PBE gives PdNiSi2 in Pmm2 a calculated band-gap energy of 0.00 eV.
PBE gives silicon diselenide (SiSe<sub>2</sub>) in No. 122 a calculated band-gap energy of 2.42 eV. Measurements on SiSe2 (phase not stated) find a band gap of 2.4 eV.
PBE gives WCr<sub>2</sub>Si<sub>6</sub> in No. 21 (biaxially strained by +1% in the (001) plane) a calculated band-gap energy of 0.18 eV.
mBJ predicts that Li<sub>2</sub>TaNbO<sub>6</sub> in No. 146 has a calculated band-gap energy of 4.38 eV.
optB86b-vdW predicts that Lu<sub>3</sub>InN<sub>4</sub> in No. 139 has a calculated band-gap energy of 0.68 eV.
HSE06@PBE gives sodium selenite (Na<sub>2</sub>SeO<sub>3</sub>) in No. 150 (biaxially strained by +1.5% in the (0001) plane) a calculated band-gap energy of 5.36 eV.
PBE gives Li2PbSrH6 in P4/mmm a calculated band-gap energy of 0.31 eV.
LDA gives TiGeSi<sub>2</sub>O<sub>8</sub> in No. 156 a calculated band-gap energy of 4.24 eV.
HSE06@PBE predicts that Ca<sub>2</sub>HfZrO<sub>6</sub> in No. 123 (keeping the Sr<sub>2</sub>HfZrO<sub>6</sub> lattice) has a calculated band-gap energy of 5.30 eV.
revPBE gives Bi<sub>2</sub>PbSnO<sub>6</sub> in No. 148 a calculated band-gap energy of 1.82 eV.
SCAN predicts that ordered Ta<sub>0.5</sub>Nb<sub>0.5</sub>W in No. 12 (C2/m site ordering, fraction of unlike pairs = 44%) has a calculated band-gap energy of 0.00 eV.
r2SCAN predicts that CaF2-type cobalt disilicide (biaxially strained by -1.2% in the (001) plane) has a calculated band-gap energy of 0.00 eV.
PBEsol gives In<sub>2</sub>AlAs<sub>3</sub> in No. 156 a calculated band-gap energy of 0.17 eV.
HSE06@PBE gives a sheet of SnBiSbTe<sub>4</sub> a calculated band-gap energy of 0.91 eV.
PBE predicts that MgHf<sub>11</sub>Si<sub>8</sub> in No. 83 has a calculated band-gap energy of 0.00 eV.
PBEsol gives PbTi<sub>2</sub>SnO<sub>6</sub> in No. 123 (pressurized to 12 GPa) a calculated band-gap energy of 1.14 eV.
PBEsol gives SnWO5 in Pm (at 5 GPa) a calculated band-gap energy of 1.70 eV.
PBEsol predicts that ordered W<sub>0.5</sub>Mo<sub>0.5</sub>O<sub>3</sub> in No. 191 has a calculated band-gap energy of 0.23 eV.
HSE06+D3(BJ) gives LiInTe2 in I4/mcm a calculated band-gap energy of 1.14 eV. Experimentally, LiInTe2 (chalcopyrite, I-42d) has a band gap of 1.46 eV.
LDA gives ordered PbS<sub>0.2</sub>Te<sub>0.8</sub> in No. 139 (pressurized to 2 GPa) a calculated band-gap energy of 0.31 eV.
GW (G0W0 from PBE) gives GePb<sub>2</sub>O<sub>6</sub> in No. 5 a calculated band-gap energy of 0.53 eV.
HSE06@PBE predicts that ordered Ga<sub>1.5</sub>In<sub>0.5</sub>O<sub>3</sub> in No. 8 (pressurized to 4 GPa) has a calculated band-gap energy of 3.19 eV. As measured, Ga1.5In0.5O3 (alloy, monoclinic beta-Ga2O3 type (dominant), C2/m) has a band gap of 4.55 eV (film).
PBEsol gives Zr<sub>2</sub>SnGeO<sub>8</sub> in No. 35 a calculated band-gap energy of 2.49 eV.
HSEsol predicts that TaVSe<sub>5</sub> in No. 10 has a calculated band-gap energy of 0.00 eV.